{"formula": "zinc-blende InSb", "xc": "DFT (LDA)", "mean atomic volume [Å^3/atom]": 33.3, "measured": "volume 33.98 Å³/atom (diffraction)"}
{"formula": "rock-salt PbSe", "case": "biaxially strained by -1% in the (110) plane", "xc": "GFN1-xTB (tight binding)", "mean atomic volume [Å^3/atom]": 25.7, "measured": "unstrained PbSe (Fm-3m): volume 28.71 Å³/atom (diffraction)"}
{"formula": "AgCuMgSnTe4", "sg": "No. 82", "case": "+2% strain applied along the [001] axis", "xc": "MACE-MPA-0 (machine-learned potential)", "mean atomic volume [Å^3/atom]": 32.8}
{"formula": "Rh2TaZr", "sg": "No. 123", "xc": "hybrid DFT (HSE06)", "mean atomic volume [Å^3/atom]": 16.8}